HSE06@PBE predicts that GeSi7C8 (P3m1) has a calculated smallest direct gap of 4.388 eV.

HSE06@PBE gives SnGe2SiO8 (Cmm2) (-1% biaxial strain in the (001) plane) a calculated smallest direct gap of 3.323 eV.

r2SCAN predicts that Zn4TeSSe2 (P3m1) (-1% biaxial strain in the (0001) plane) has a calculated smallest direct gap of 0.827 eV.

When Mg0.25Zn0.75O (alloy, wurtzite, P63mc) is measured, the band gap is 3.8 eV (film, 300 K, optical absorption). HSE06@PBE gives MgZn3O4 (Pmm2) (+1.5% biaxial strain in the (001) plane, other dimensions held) a calculated smallest direct gap of 2.814 eV.

PBEsol0 gives ilmenite magnesium metastannate a calculated smallest direct gap of 5.249 eV.

PBEsol gives CrVO4-type PVO4 (Cmcm) (spins alternating (001) planes) (remark: doubtful: the gap is so narrow that the bands may be crossed or inverted) a calculated smallest direct gap of 0.145 eV.

When unstrained SiO2 (P42/mnm) is measured, the optical gap is 8.75 eV (single crystal, 290 K, optical absorption threshold). HSE06@PBE predicts that SiO2 (I-4) (-1.5% biaxial strain in the (110) plane) has a calculated smallest direct gap of 7.538 eV.

r2SCAN gives Sr2Zr2OSe5 (Amm2) (at 4.5 GPa) (remark: doubtful: the gap is so narrow that the bands may be crossed or inverted) a calculated smallest direct gap of 0.103 eV.

B3LYP gives Al3Ga2InAs6 (Cm) a calculated smallest direct gap of 2.008 eV.

As measured, In2O3 (Ia-3) has an optical gap of 3.75 eV (undoped). PBE0 predicts that Rh2O3(III)-type diindium trioxide has a calculated smallest direct gap of 3.355 eV.

LDA gives PbBaAsBr (Pmm2) a calculated smallest direct gap of 0.953 eV.

HSE06@PBE predicts that WMoSe2Te2 (P-6m2) has a calculated smallest direct gap of 1.161 eV.

PBE gives BiTiBaKO6 (F-43m) (at 12 GPa) a calculated smallest direct gap of 1.030 eV.

GFN1-xTB (tight binding) predicts that Ge5Si7 (P3m1) (-1% biaxial strain in the (10-10) plane) (remark: doubtful: the gap is so narrow that the bands may be crossed or inverted) has a calculated smallest direct gap of 0.658 eV.

LDA predicts that Ge4S2SeTe (Pm) (-1% uniaxial strain along [100]) has a calculated smallest direct gap of 0.651 eV.

HSE06@PBE predicts that MgCd2S3 (I-4m2) has a calculated smallest direct gap of 2.710 eV.

r2SCAN+D3(BJ) predicts that CdK4AsP (R3m) has a calculated smallest direct gap of 1.210 eV.

LAK gives La3NaAu2O6 (C2/m) a calculated smallest direct gap of 3.174 eV.

Experiment gives ZnS (zincblende, F-43m) a band gap of 3.66 eV (300 K, direct). HSE06@PBE predicts that ZnS (P63/mmc) has a calculated smallest direct gap of 2.618 eV.

HSE06 predicts that a sheet of Bi4Se3Te3 has a calculated smallest direct gap of 1.662 eV.

HSE06@PBE predicts that InY2AlN4 (P-4m2) (-1% uniaxial strain along [100]) has a calculated smallest direct gap of 1.823 eV.

B3LYP predicts that Cd4S3Se (P3m1) has a calculated smallest direct gap of 1.988 eV.

WC gives SiGe (P-6m2) (-0.5% biaxial strain in the (10-10) plane) a calculated smallest direct gap of 0.416 eV.

Measurements on La2O3 (C-form, Ia-3) find an optical gap of 5.6 eV (film, onset of strong absorption, UV absorption edge). GW (G0W0@PBE) predicts that A-lanthanum sesquioxide (-2.4% biaxial strain in the (0001) plane, other dimensions held) has a calculated smallest direct gap of 5.760 eV.